Relaxed structures from a DFT study of Be on Ta's site in LiTaO3 (R3c)

They can include metastable forms and reference structures, such as a clean host or a free molecule. Learned potentials proposed many of the starting structures, and made any amorphous part.

A periodic cell (BeLi38O114Ta37, charge +1), relaxed in r2SCAN with forces of up to 0.11 eV/Å left:
190
Lattice="7.706 10.3812 4.6005 12.8434 -1.483 -4.6005 -5.1374 11.8642 -4.6005" pbc="T T T"
O 6.205 10.534 -7.64
O 8.347 8.999 -7.548
O 8.609 11.609 -7.538
Be 7.693 10.385 -7.096
Li 10.258 8.859 -7.006
Li 7.7 13.235 -6.853
Li 5.247 8.992 -6.831
Ta 10.271 5.95 -6.18
Ta 2.561 10.387 -6.172
Ta 10.253 14.818 -6.167
O 9.611 7.568 -5.252
O 7.585 10.437 -5.343
O 12.189 3.04 -5.231
O 9.277 4.642 -5.208
O 6.81 5.748 -5.213
O 11.904 5.761 -5.192
O 4.596 7.528 -5.212
O 1.557 9.048 -5.218
O 11.702 9.129 -5.222
O 6.717 9.25 -5.195
O -0.92 10.175 -5.219
O 4.181 10.188 -5.174
O 6.915 11.728 -5.164
O 1.899 11.908 -5.218
O 12.179 11.936 -5.216
O 4.104 13.486 -5.222
O 9.242 13.464 -5.222
O 6.769 14.479 -5.231
O 11.901 14.625 -5.21
O 9.623 16.348 -5.203
O 11.832 17.939 -5.219
Li 10.266 2.96 -4.578
Li 2.581 7.413 -4.578
Li 12.89 7.402 -4.583
Li 7.719 7.495 -4.569
Li -0.029 11.874 -4.576
Li 7.696 16.277 -4.565
Li 12.861 16.321 -4.571
Li 5.049 11.839 -4.526
Li 10.36 12.043 -4.426
Ta 10.292 -0.033 -3.887
Ta 12.827 4.438 -3.857
Ta 7.697 4.455 -3.87
Ta 0.011 8.908 -3.873
Ta -2.623 13.347 -3.87
Ta 2.548 13.357 -3.87
Ta 12.868 13.37 -3.869
Ta 15.423 17.859 -3.863
Ta 10.35 8.734 -3.78
Ta 5.08 8.941 -3.812
Ta 7.714 13.348 -3.838
Ta 10.304 17.783 -3.841
O 8.621 8.704 -2.969
O 10.858 10.413 -3.002
O 8.715 11.976 -2.959
O 8.638 -0.234 -2.917
O 5.768 1.529 -2.937
O 10.913 1.521 -2.939
O 3.572 3.131 -2.938
O 8.705 3.117 -2.921
O 13.821 3.117 -2.902
O 11.192 4.228 -2.896
O 6.059 4.25 -2.919
O 3.208 6.001 -2.933
O 8.361 5.981 -2.912
O 13.497 5.965 -2.894
O 11.263 7.458 -2.863
O 0.993 7.57 -2.912
O 6.146 7.602 -2.931
O -1.647 8.696 -2.926
O 3.456 8.72 -2.89
O 13.718 8.662 -2.937
O 0.62 10.427 -2.891
O 5.772 10.443 -2.873
O 16.028 10.432 -2.925
O -1.596 12.014 -2.925
O 3.555 12.034 -2.909
O 13.84 12.031 -2.923
O 0.889 13.145 -2.912
O 6.051 13.141 -2.903
O 11.194 13.132 -2.93
O 16.325 13.154 -2.916
O 8.357 14.844 -2.903
O -1.952 14.869 -2.914
O 3.197 14.877 -2.923
O 13.504 14.9 -2.911
O 0.997 16.479 -2.922
O 6.155 16.458 -2.931
O 11.293 16.465 -2.894
O 16.412 16.517 -2.904
O 3.491 17.582 -2.93
O 8.637 17.576 -2.912
O 13.767 17.616 -2.918
O 10.934 19.309 -2.886
Li 7.689 1.468 -2.275
Li -0.018 5.939 -2.262
Li 5.131 5.937 -2.272
Li 15.427 5.898 -2.258
Li 7.704 10.367 -2.287
Li 12.837 10.379 -2.285
Li 5.122 14.84 -2.264
Li 15.427 14.848 -2.261
Li -0.021 14.85 -2.265
Li 7.711 19.274 -2.265
Li 10.248 5.844 -2.188
Li 2.532 10.404 -2.231
Li 10.298 14.828 -2.244
Ta 10.254 2.916 -1.597
Ta -0.004 2.996 -1.599
Ta 5.119 2.954 -1.576
Ta 2.543 7.397 -1.558
Ta 7.698 7.406 -1.581
Ta 17.953 7.404 -1.592
Ta -0.04 11.902 -1.589
Ta 5.123 11.885 -1.555
Ta 10.268 11.855 -1.576
Ta 15.416 11.871 -1.569
Ta 2.558 16.34 -1.572
Ta 7.694 16.332 -1.562
Ta 12.881 16.341 -1.574
Ta 5.147 20.756 -1.593
Ta 12.915 7.385 -1.522
O 1.932 0.062 -0.667
O 19.517 10.565 -0.681
O 11.923 11.627 -0.663
O 1.639 20.542 -0.662
O 4.12 1.645 -0.627
O 1.63 2.768 -0.619
O 6.771 2.756 -0.621
O 4.482 4.497 -0.627
O 9.665 4.471 -0.623
O 1.553 6.08 -0.604
O 6.696 6.097 -0.628
O 11.871 6.077 -0.595
O 4.204 7.204 -0.626
O 9.359 7.195 -0.63
O 14.536 7.226 -0.586
O 1.913 8.94 -0.616
O 12.2 8.925 -0.636
O 17.319 8.942 -0.64
O 7.068 8.951 -0.635
O 9.271 10.534 -0.628
O 14.41 10.539 -0.621
O 4.104 10.557 -0.605
O 1.586 11.637 -0.608
O 6.771 11.673 -0.604
O 17.053 11.661 -0.631
O 4.471 13.415 -0.609
O 9.636 13.39 -0.635
O 14.769 13.41 -0.619
O 1.556 14.999 -0.619
O 6.695 15.004 -0.616
O 11.853 15.027 -0.615
O 4.213 16.125 -0.622
O 9.356 16.105 -0.631
O 7.049 17.847 -0.615
O 1.926 17.855 -0.622
O 4.137 19.451 -0.62
Li 2.564 4.434 0.048
Li 7.709 4.44 0.031
Li 5.131 8.896 0.032
Li 10.276 8.888 0.048
Li 2.546 13.345 0.041
Li 12.842 13.348 0.026
Li 7.697 13.361 0.04
Li 5.122 17.818 0.042
Li 15.433 8.92 0.06
Ta 5.117 5.921 0.718
Ta 10.277 5.921 0.72
Ta 2.55 10.383 0.727
Ta 7.699 10.382 0.715
Ta 12.848 10.371 0.712
Ta 10.284 14.843 0.715
Ta 5.12 14.852 0.721
O 3.473 5.702 1.683
O 5.756 7.462 1.662
O 10.922 7.454 1.676
O 3.545 9.05 1.68
O 13.849 9.049 1.672
O 8.701 9.062 1.68
O 6.053 10.169 1.677
O 11.195 10.163 1.654
O 8.341 11.913 1.679
O 6.138 13.536 1.665
O 8.628 14.636 1.666
O 5.76 16.39 1.699
Li 7.68 7.424 2.348
Li 5.142 11.879 2.334
Li 10.269 11.844 2.353
Li 7.679 10.396 4.266

A periodic cell (BeLi38O114Ta37, charge +3), relaxed in r2SCAN with forces of up to 0.18 eV/Å left:
190
Lattice="7.706 10.3812 4.6005 12.8434 -1.483 -4.6005 -5.1374 11.8642 -4.6005" pbc="T T T"
Be 7.696 10.387 -7.557
O 8.573 11.643 -7.579
O 8.343 8.981 -7.546
O 6.169 10.521 -7.523
Li 10.236 8.849 -6.966
Li 5.139 8.921 -6.951
Li 7.75 13.34 -6.99
Ta 10.299 5.91 -6.179
Ta 2.581 10.394 -6.178
Ta 10.26 14.797 -6.172
O 4.654 7.548 -5.251
O 12.192 3.013 -5.205
O 9.294 4.607 -5.206
O 6.838 5.714 -5.206
O 11.934 5.721 -5.192
O 9.66 7.469 -5.207
O 1.586 9.056 -5.207
O 11.754 9.093 -5.204
O -0.893 10.176 -5.204
O 4.274 10.16 -5.22
O 1.929 11.896 -5.2
O 12.182 11.919 -5.203
O 9.192 13.428 -5.236
O 4.117 13.475 -5.205
O 6.794 14.461 -5.211
O 11.888 14.609 -5.195
O 9.608 16.32 -5.178
O 11.85 17.915 -5.201
O 9.116 10.232 -5.125
O 7.792 10.291 -5.056
O 7.207 9.122 -5.037
Li 10.28 2.943 -4.578
Li 12.906 7.384 -4.586
Li -0.004 11.858 -4.578
Li 7.682 16.343 -4.589
Li 12.878 16.291 -4.59
Li 7.858 7.242 -4.468
Li 10.294 11.951 -4.486
Li 4.925 11.847 -4.41
Ta 10.309 -0.039 -3.886
Ta 7.711 4.395 -3.864
Ta -2.618 13.323 -3.881
Ta 12.861 13.332 -3.874
Ta 2.536 13.366 -3.866
Ta 10.295 17.761 -3.877
Ta 15.433 17.808 -3.896
Ta 12.828 4.442 -3.843
Ta 10.367 8.743 -3.807
Ta 0.04 8.895 -3.834
Ta 4.989 8.898 -3.796
Ta 7.805 13.502 -3.765
O 6.152 7.609 -2.956
O 5.805 10.439 -2.977
O 10.869 10.407 -2.973
O 8.691 12.009 -2.955
O 6.099 13.086 -2.999
O 8.657 -0.242 -2.916
O 5.779 1.52 -2.922
O 10.946 1.493 -2.908
O 3.586 3.132 -2.932
O 8.727 3.084 -2.904
O 13.836 3.114 -2.899
O 6.076 4.228 -2.906
O 11.203 4.211 -2.875
O 3.236 5.975 -2.866
O 8.354 5.963 -2.917
O 13.503 5.962 -2.885
O -1.626 8.692 -2.901
O 8.633 8.688 -2.942
O 13.742 8.663 -2.92
O 0.638 10.439 -2.89
O 16.05 10.423 -2.924
O -1.614 12.006 -2.89
O 3.571 12.027 -2.922
O 13.843 12.025 -2.908
O 0.89 13.139 -2.903
O 11.188 13.128 -2.922
O 16.341 13.125 -2.928
O -1.967 14.845 -2.898
O 3.213 14.87 -2.912
O 8.46 14.925 -2.856
O 13.498 14.89 -2.918
O 1.01 16.471 -2.918
O 6.189 16.453 -2.93
O 16.43 16.505 -2.906
O 3.505 17.571 -2.921
O 13.781 17.596 -2.933
O 11.276 7.472 -2.847
O 0.974 7.571 -2.84
O 3.456 8.757 -2.82
O 11.27 16.502 -2.82
O 8.666 17.606 -2.849
O 10.919 19.266 -2.848
Li 7.693 1.459 -2.262
Li 5.147 5.912 -2.255
Li 15.428 5.902 -2.295
Li 12.85 10.374 -2.266
Li -0.019 14.843 -2.273
Li 5.136 14.814 -2.276
Li 15.455 14.814 -2.266
Li 7.731 19.307 -2.268
Li 10.258 5.842 -2.199
Li -0.01 5.917 -2.25
Li 2.523 10.43 -2.192
Li 7.7 10.38 -2.233
Li 10.368 14.839 -2.172
Ta 5.114 2.944 -1.569
Ta 10.268 2.903 -1.575
Ta 0.005 2.993 -1.586
Ta 7.694 7.38 -1.575
Ta 17.964 7.386 -1.582
Ta 15.436 11.841 -1.574
Ta -0.032 11.885 -1.579
Ta 5.139 11.855 -1.582
Ta 10.279 11.868 -1.577
Ta 2.571 16.316 -1.571
Ta 12.935 16.304 -1.587
Ta 5.19 20.738 -1.576
Ta 2.532 7.358 -1.546
Ta 12.909 7.391 -1.522
Ta 7.678 16.376 -1.515
Li 10.335 17.791 -0.855
O 1.932 0.042 -0.663
O 19.539 10.532 -0.665
O 4.522 13.401 -0.654
O 1.664 20.546 -0.661
O 4.125 1.626 -0.615
O 6.78 2.74 -0.615
O 1.646 2.762 -0.624
O 4.488 4.473 -0.602
O 9.681 4.456 -0.605
O 1.564 6.054 -0.579
O 6.688 6.08 -0.631
O 11.873 6.079 -0.586
O 4.205 7.188 -0.602
O 9.35 7.185 -0.621
O 14.539 7.215 -0.584
O 1.935 8.924 -0.587
O 7.052 8.929 -0.632
O 12.215 8.925 -0.621
O 17.336 8.91 -0.599
O 9.276 10.52 -0.639
O 14.417 10.531 -0.618
O 4.14 10.552 -0.611
O 1.61 11.633 -0.61
O 11.921 11.63 -0.645
O 17.072 11.639 -0.618
O 6.8 11.656 -0.642
O 9.654 13.392 -0.618
O 14.785 13.389 -0.618
O 1.554 14.992 -0.614
O 6.718 14.989 -0.625
O 11.859 15.045 -0.6
O 4.223 16.106 -0.619
O 9.351 16.124 -0.599
O 1.937 17.85 -0.624
O 7.03 17.866 -0.58
O 4.161 19.436 -0.611
Li 7.708 4.431 0.038
Li 5.12 8.866 0.04
Li 10.3 8.889 0.047
Li 2.573 13.337 0.029
Li 12.843 13.347 0.042
Li 2.561 4.416 0.051
Li 15.434 8.914 0.059
Li 7.717 13.358 0.056
Li 5.125 17.81 0.073
Ta 5.112 5.913 0.73
Ta 10.285 5.916 0.726
Ta 2.556 10.367 0.729
Ta 7.714 10.363 0.667
Ta 12.861 10.372 0.718
Ta 5.137 14.829 0.716
Ta 10.295 14.87 0.738
O 3.476 5.685 1.714
O 5.765 7.447 1.675
O 10.931 7.45 1.681
O 3.576 9.053 1.689
O 8.695 9.083 1.719
O 13.881 9.057 1.685
O 11.211 10.149 1.665
O 6.105 10.162 1.726
O 8.332 11.862 1.717
O 6.155 13.513 1.66
O 8.636 14.616 1.675
O 5.784 16.361 1.686
Li 7.699 7.415 2.325
Li 10.28 11.839 2.323
Li 5.162 11.872 2.324
Li 7.719 10.375 3.461

A periodic cell (BeLi38O114Ta37, charge -2, atomic moments summing to 0.8 μB), relaxed in r2SCAN:
190
Lattice="7.706 10.3812 4.6005 12.8434 -1.483 -4.6005 -5.1374 11.8642 -4.6005" pbc="T T T"
Li 7.711 10.4 -8.753
O 8.568 8.85 -7.791
O 6.093 10.501 -7.629
O 8.661 11.722 -7.612
Li 7.579 12.97 -6.751
Li 5.427 8.998 -6.742
Li 10.137 9.114 -6.735
Ta 10.271 5.944 -6.183
Ta 2.6 10.36 -6.194
Ta 10.246 14.795 -6.188
Be 7.703 10.381 -5.282
O 12.206 3.013 -5.231
O 9.28 4.597 -5.226
O 6.791 5.727 -5.233
O 11.915 5.722 -5.229
O 9.613 7.439 -5.206
O 4.527 7.465 -5.21
O 1.568 9.057 -5.227
O 11.811 9.072 -5.22
O -0.921 10.171 -5.226
O 4.212 10.18 -5.197
O 1.922 11.902 -5.226
O 12.194 11.909 -5.226
O 4.145 13.489 -5.228
O 9.293 13.498 -5.182
O 6.782 14.582 -5.207
O 11.919 14.61 -5.234
O 9.634 16.35 -5.225
O 11.831 17.948 -5.239
O 6.738 9.142 -5.118
O 9.253 10.128 -5.134
O 7.126 11.833 -5.095
Li 10.29 2.929 -4.568
Li 2.58 7.432 -4.551
Li 12.815 7.421 -4.566
Li 7.692 7.46 -4.605
Li 5.191 11.837 -4.644
Li 10.233 11.805 -4.637
Li -0.009 11.862 -4.565
Li 7.713 16.275 -4.561
Li 12.782 16.28 -4.634
Ta 15.363 17.649 -3.963
Ta 10.292 -0.068 -3.864
Ta 12.861 4.438 -3.894
Ta 7.718 4.45 -3.887
Ta -0.011 8.881 -3.893
Ta 5.221 8.904 -3.896
Ta 10.219 8.95 -3.898
Ta 2.568 13.305 -3.911
Ta 7.68 13.267 -3.892
Ta 12.827 13.344 -3.886
Ta -2.608 13.366 -3.862
Ta 10.267 17.809 -3.902
O 8.597 -0.211 -2.929
O 5.8 1.53 -2.94
O 10.907 1.512 -2.91
O 3.586 3.13 -2.936
O 8.711 3.124 -2.924
O 13.862 3.136 -2.926
O 6.069 4.247 -2.94
O 11.21 4.232 -2.921
O 3.222 5.974 -2.922
O 8.361 5.974 -2.915
O 13.487 5.98 -2.933
O 6.145 7.548 -2.894
O 1.007 7.568 -2.934
O 11.272 7.577 -2.921
O -1.65 8.667 -2.929
O 3.502 8.682 -2.919
O 8.625 8.691 -2.866
O 13.757 8.696 -2.923
O 0.639 10.417 -2.926
O 5.785 10.418 -2.859
O 10.929 10.437 -2.905
O 16.044 10.431 -2.937
O -1.553 12.036 -2.916
O 3.567 12.014 -2.914
O 8.707 12.018 -2.856
O 13.836 12.029 -2.934
O 0.933 13.141 -2.926
O 6.044 13.145 -2.886
O 16.321 13.143 -2.936
O 11.2 13.151 -2.906
O -1.894 14.912 -2.937
O 3.232 14.86 -2.943
O 8.347 14.87 -2.914
O 13.491 14.896 -2.949
O 16.398 16.405 -2.942
O 1.006 16.452 -2.938
O 6.139 16.463 -2.917
O 11.298 16.492 -2.931
O 3.489 17.579 -2.927
O 8.629 17.583 -2.93
O 13.815 17.636 -2.879
O 10.91 19.327 -2.927
Li 7.715 1.476 -2.28
Li 0.001 5.931 -2.265
Li 5.141 5.919 -2.261
Li 10.282 5.928 -2.275
Li 15.405 5.924 -2.267
Li 2.571 10.363 -2.277
Li 12.844 10.384 -2.266
Li -0.007 14.823 -2.275
Li 5.15 14.819 -2.26
Li 10.266 14.835 -2.279
Li 15.401 14.803 -2.253
Li 7.706 19.264 -2.261
Li 7.708 10.371 -2.18
Ta 0.012 2.949 -1.567
Ta 10.298 2.943 -1.598
Ta 5.146 2.955 -1.58
Ta 2.591 7.441 -1.605
Ta 7.706 7.399 -1.571
Ta 12.807 7.415 -1.608
Ta 17.976 7.421 -1.582
Ta -0.017 11.854 -1.598
Ta 5.134 11.863 -1.575
Ta 10.281 11.861 -1.572
Ta 15.424 11.864 -1.58
Ta 2.588 16.239 -1.632
Ta 7.728 16.273 -1.604
Ta 12.837 16.312 -1.577
Ta 5.146 20.796 -1.585
O 4.177 1.634 -0.66
O 1.689 2.791 -0.673
O 17.295 8.957 -0.673
O 17.051 11.675 -0.654
O 1.891 17.8 -0.674
O 1.957 0.069 -0.649
O 6.807 2.757 -0.633
O 4.501 4.501 -0.636
O 9.646 4.481 -0.625
O 1.571 6.104 -0.632
O 6.715 6.074 -0.609
O 11.845 6.077 -0.619
O 4.222 7.202 -0.623
O 9.36 7.196 -0.613
O 14.477 7.203 -0.633
O 1.91 8.948 -0.63
O 7.068 8.938 -0.603
O 12.194 8.944 -0.621
O 4.127 10.539 -0.612
O 9.279 10.539 -0.598
O 14.403 10.532 -0.633
O 19.538 10.56 -0.631
O 1.637 11.649 -0.631
O 6.78 11.655 -0.599
O 11.932 11.662 -0.614
O 4.478 13.395 -0.614
O 9.639 13.397 -0.613
O 14.762 13.399 -0.633
O 1.569 14.973 -0.635
O 6.702 14.984 -0.618
O 11.85 14.991 -0.628
O 4.218 16.102 -0.637
O 9.374 16.111 -0.628
O 7.077 17.832 -0.635
O 4.139 19.433 -0.61
O 1.62 20.495 -0.64
Li 7.719 4.436 0.013
Li 2.583 4.461 0.027
Li 5.135 8.893 0.033
Li 10.276 8.886 0.035
Li 15.398 8.894 0.024
Li 2.557 13.331 0.04
Li 7.71 13.344 0.039
Li 12.851 13.349 0.039
Li 5.172 17.76 0.033
Ta 5.128 5.924 0.721
Ta 10.283 5.921 0.717
Ta 2.559 10.377 0.714
Ta 7.706 10.378 0.737
Ta 12.862 10.376 0.713
Ta 5.14 14.82 0.727
Ta 10.268 14.829 0.725
O 3.498 5.733 1.685
O 5.779 7.462 1.662
O 10.914 7.454 1.683
O 3.561 9.045 1.66
O 8.704 9.045 1.686
O 13.835 9.049 1.681
O 6.053 10.179 1.681
O 11.195 10.168 1.668
O 8.362 11.912 1.677
O 6.143 13.501 1.673
O 8.62 14.631 1.663
O 5.784 16.351 1.672
Li 7.692 7.404 2.299
Li 5.124 11.87 2.345
Li 10.294 11.877 2.341

A periodic cell (BeLi38O114Ta37, atomic moments summing to 0.9 μB), relaxed in r2SCAN:
190
Lattice="7.706 10.3812 4.6005 12.8434 -1.483 -4.6005 -5.1374 11.8642 -4.6005" pbc="T T T"
Li 7.733 10.295 -8.926
O 8.503 8.876 -7.677
O 8.585 11.719 -7.459
O 6.208 10.628 -7.428
Li 5.167 8.962 -7
Li 10.244 8.888 -6.909
Li 7.712 13.458 -6.828
Be 7.436 11.099 -6.475
Ta 10.276 5.912 -6.175
Ta 2.589 10.376 -6.182
Ta 10.3 14.841 -6.169
O 8.027 9.841 -5.487
O 7.028 12.099 -5.304
O 12.209 3.013 -5.207
O 9.294 4.598 -5.198
O 6.827 5.733 -5.214
O 11.948 5.721 -5.221
O 4.62 7.538 -5.205
O 9.655 7.459 -5.2
O 1.62 9.058 -5.188
O 11.785 9.083 -5.202
O 4.316 10.144 -5.248
O -0.914 10.162 -5.217
O 9.281 10.181 -5.151
O 1.954 11.893 -5.208
O 12.193 11.92 -5.21
O 4.148 13.506 -5.201
O 9.3 13.558 -5.188
O 11.947 14.639 -5.212
O 6.787 14.716 -5.204
O 9.663 16.39 -5.216
O 11.865 17.96 -5.206
Li 2.52 7.359 -4.585
Li 12.87 7.402 -4.559
Li 5.196 11.85 -4.619
Li -0.016 11.865 -4.563
Li 12.88 16.328 -4.574
Li 10.279 2.948 -4.542
Li 7.825 7.313 -4.457
Li 10.275 11.956 -4.539
Li 7.745 16.305 -4.536
Ta 7.703 4.428 -3.856
Ta -0.004 8.876 -3.882
Ta 2.577 13.341 -3.866
Ta 7.663 13.295 -3.937
Ta 12.867 13.349 -3.876
Ta 10.297 17.788 -3.86
Ta 15.475 17.804 -3.857
Ta 10.322 0 -3.844
Ta 12.818 4.451 -3.849
Ta 10.343 8.805 -3.803
Ta 4.964 8.922 -3.781
Ta -2.656 13.34 -3.817
O 6.176 7.654 -2.999
O 5.815 10.433 -2.972
O 8.655 -0.206 -2.9
O 5.782 1.525 -2.911
O 10.923 1.58 -2.931
O 3.585 3.13 -2.92
O 8.704 3.121 -2.898
O 13.849 3.15 -2.893
O 6.064 4.241 -2.909
O 11.18 4.262 -2.91
O 3.221 6.022 -2.936
O 8.346 5.99 -2.926
O 13.506 5.973 -2.901
O 11.286 7.494 -2.867
O 1.012 7.565 -2.901
O -1.637 8.671 -2.916
O 8.637 8.69 -2.932
O 13.752 8.678 -2.915
O 0.615 10.422 -2.903
O 10.917 10.407 -2.928
O 16.052 10.421 -2.909
O -1.591 12.034 -2.889
O 3.562 12.001 -2.906
O 8.722 12.028 -2.941
O 13.856 12.026 -2.916
O 0.919 13.131 -2.91
O 6.048 13.144 -2.902
O 11.211 13.136 -2.92
O 16.34 13.133 -2.912
O -1.932 14.889 -2.914
O 3.225 14.861 -2.92
O 8.332 14.9 -2.937
O 13.505 14.889 -2.906
O 16.442 16.421 -2.91
O 1.015 16.467 -2.946
O 6.122 16.487 -2.89
O 11.301 16.49 -2.884
O 3.487 17.58 -2.931
O 8.647 17.601 -2.914
O 13.799 17.628 -2.885
O 10.95 19.336 -2.918
O 3.414 8.768 -2.845
Li 7.71 1.48 -2.251
Li -0.014 5.913 -2.26
Li 5.151 5.932 -2.272
Li 7.715 10.384 -2.288
Li -0.002 14.83 -2.284
Li 5.136 14.832 -2.253
Li 10.267 14.828 -2.283
Li 15.438 14.815 -2.254
Li 7.701 19.264 -2.25
Li 10.251 5.894 -2.209
Li 15.442 5.926 -2.247
Li 2.494 10.438 -2.178
Li 12.859 10.382 -2.25
Ta 0.004 2.962 -1.567
Ta 7.713 7.433 -1.574
Ta 18.014 7.414 -1.561
Ta -0.019 11.874 -1.585
Ta 5.139 11.868 -1.581
Ta 10.277 11.865 -1.582
Ta 15.43 11.861 -1.56
Ta 2.572 16.317 -1.573
Ta 7.722 16.264 -1.606
Ta 12.902 16.33 -1.582
Ta 5.13 20.758 -1.563
Ta 5.121 2.943 -1.546
Ta 10.278 2.971 -1.55
Ta 2.524 7.362 -1.521
Ta 12.892 7.394 -1.534
O 6.688 6.107 -0.658
O 4.152 19.374 -0.689
O 1.932 0.043 -0.596
O 4.122 1.651 -0.593
O 6.787 2.74 -0.612
O 1.651 2.752 -0.609
O 4.492 4.5 -0.619
O 9.619 4.523 -0.632
O 1.579 6.042 -0.586
O 11.868 6.085 -0.584
O 4.217 7.218 -0.633
O 9.352 7.222 -0.623
O 14.531 7.23 -0.598
O 1.912 8.915 -0.584
O 12.215 8.931 -0.606
O 17.379 8.94 -0.577
O 7.057 8.952 -0.62
O 4.127 10.536 -0.618
O 9.273 10.546 -0.625
O 14.419 10.538 -0.606
O 19.558 10.546 -0.605
O 1.625 11.629 -0.616
O 6.787 11.649 -0.627
O 11.927 11.638 -0.623
O 17.067 11.656 -0.616
O 4.494 13.373 -0.605
O 9.658 13.399 -0.618
O 14.772 13.398 -0.614
O 1.569 14.975 -0.624
O 6.708 14.98 -0.609
O 11.873 15.041 -0.594
O 4.225 16.087 -0.62
O 9.368 16.09 -0.625
O 1.913 17.817 -0.644
O 7.105 17.841 -0.625
O 1.664 20.534 -0.621
Li 7.704 4.449 0.033
Li 2.563 13.332 0.046
Li 7.717 13.342 0.041
Li 5.168 17.771 0.009
Li 2.582 4.407 0.079
Li 5.135 8.899 0.07
Li 10.285 8.902 0.067
Li 15.455 8.915 0.054
Li 12.846 13.351 0.056
Ta 5.145 5.933 0.718
Ta 10.28 5.936 0.734
Ta 2.574 10.37 0.741
Ta 7.71 10.389 0.729
Ta 12.85 10.377 0.733
Ta 5.143 14.824 0.73
Ta 10.29 14.837 0.727
O 3.505 5.739 1.679
O 5.791 7.469 1.669
O 10.924 7.476 1.667
O 3.578 9.06 1.699
O 8.719 9.069 1.679
O 13.874 9.058 1.708
O 6.062 10.182 1.685
O 11.208 10.17 1.691
O 8.36 11.921 1.676
O 6.15 13.501 1.687
O 8.648 14.63 1.692
O 5.8 16.343 1.693
Li 7.719 7.402 2.36
Li 5.144 11.865 2.365
Li 10.28 11.861 2.382
